Computed values

SevenNet-0 (machine-learned potential) predicts that ordered MnSe0.75S0.25 [P-43m] (remark: not the ground state) has a ΔHf of -0.40 eV atom⁻¹.
LAK predicts that Zr3AlC [Pm-3m] (remark: doubtful: it includes the strain energy of another functional's geometry) has a ΔHf of -0.59 eV atom⁻¹.
PET-OMat-S (machine-learned potential) gives PdNiIn4 [P4/mmm] (remark: without LO-TO splitting) a top zone-centre optical mode of 171 cm^-1.
r2SCAN predicts that Zr5Tl [Cmmm] (under biaxial strain of +0.8% in the (010) plane) has an a-axis length of 4.497 Å, a cell parameter along the b axis of 13.78 Å, a cell parameter along the c axis of 4.451 Å, a ρ of 7.954 g cm⁻³, a mean NN distance of 3.164 Å and a shortest Zr–X distance (X in the first shell) of 3.164 Å.
PET-OMat-S (machine-learned potential) gives Al2GaP3 [Immm] an atomic volume of 16.6 Å³/atom.
r2SCAN gives YScTaNbO8 [P2] (+3% uniaxial strain along [100]) a longest Y bond length in the first coordination shell of 2.389 Å and an average strain perpendicular to the loading direction of -1.449 %.
r2SCAN+rVV10 predicts that GeBi2Te4 [R-3m] (-3.6% uniaxial strain parallel to [11-20]) has a calculated minimum direct band gap of 0.706 eV. As measured, unstrained GeBi2Te4 (R-3m) has a band gap of 0.2 eV.
optPBE-vdW predicts that GaIn3AlN5 [R3m] (-2.25% uniaxial strain along [11-20]) (remark: doubtful: the gap is so narrow that the bands may be crossed or inverted) has a calculated bandgap of 0.11 eV.
r2SCAN predicts that ZnCd3SeTe3 [R3m] has a ΔHf of -0.56 eV atom⁻¹.
r2SCAN predicts that Ru2TaVO8 [Imm2] (under biaxial strain of +2.4% in the (010) plane) has a longest V bond length in the first coordination shell of 2.148 Å and an out-of-plane strain ε⊥ for the (010) orientation of -1.417 %.
SevenNet-l3i5 (machine-learned potential) predicts that Sc2FeAl4Ga2 [I4/mmm] (in the Sc2FeAl4Si2 lattice) has a Hill-averaged shear modulus GH of 28.06 GPa, a Hill Young's modulus EH of 77.83 GPa, a c11 of 159.1 GPa, a c12 of 89.55 GPa, a c13 of 84.89 GPa and a c33 of 199.5 GPa.
r2SCAN predicts that Sr2Cu2O5 [Pbam] (-3% uniaxial strain parallel to [001]) has a N(E) within ~0.4 eV of EF of 0.332 states/eV per atom and a uniaxial stress (tension positive) of -5.497 GPa.
HSEsol predicts that HfTiGe2O8 [C2/m] has a calculated bandgap of 3.04 eV.
HSE06 gives Mg2AgH5 [Cmcm] a ρ of 3.062 g cm⁻³, a mean NN distance of 1.859 Å, an a-axis length of 3.534 Å, a cell parameter along the b axis of 10.03 Å, a cell parameter along the c axis of 9.882 Å and a mean radius of the first coordination shell around the hydrogen site of 1.940 Å.
rVV10 predicts that C10H2I2O2S2 [P2_1/c] has a lowest q = 0 optical phonon frequency ν_opt (minus sign if imaginary) of 11.95 cm^-1.
r2SCAN+D3(BJ) gives SbSeI [Pnma] (under biaxial strain of +1.5% in the (001) plane) an a-axis length of 8.968 Å, a cell parameter along the b axis of 4.201 Å, a cell parameter along the c axis of 10.39 Å, a ρ of 5.559 g cm⁻³, a mean NN distance of 2.789 Å and a shortest Se–X distance (X in the first shell) of 2.614 Å. In the lab, SbSeI (Pnma) shows a = 8.698, b = 4.127, c = 10.412 Å (diffraction, on the paper's own axes). In the lab, unstrained SbSeI (Pnma) shows a density of 5.88 g/cm³ (298 K, X-ray).
HSE06 predicts that CsGeO6Cl [P312] (-0.8% uniaxial strain parallel to [11-20]) has a calculated minimum direct band gap of 4.413 eV, an E_strained − E_unstrained of 0.564 meV atom⁻¹ and a uniaxial stress (tension positive) of -1.322 GPa.
HSE12s predicts that Cs2CdSbH [P21/m] has a calculated minimum direct band gap of 2.020 eV and a median of the optical transition energies of 3.859 eV.
PBEsol gives Sc4SnSe3 [Cmmm] (under biaxial strain of -0.75% in the (010) plane) a calculated bandgap of 0.00 eV.
MACE-MPA-0 (machine-learned potential) predicts that MgSn4Te5 [I4/m] has a compression modulus of 35 GPa.
BLYP predicts that Sn2SiGe2 [R3m] (-2.4% biaxial strain in the (0001) plane) has a N(E) within ~0.2 eV of EF of 0.096 states/eV per atom.
vdW-DF3-opt2 gives Sc4CoCu3 [Pmm2] a N(E) within ~0.2 eV of EF of 0.739 states/eV per atom.
PBEsol predicts that MnPd5 [Amm2] (+1.5% uniaxial strain parallel to [100]) has a magnetic moment of 0.00 Bohr magnetons per atom.
vdW-DF-cx gives CsCl-type IrAl (remark: without LO-TO splitting) a top zone-centre optical mode of 299 cm^-1.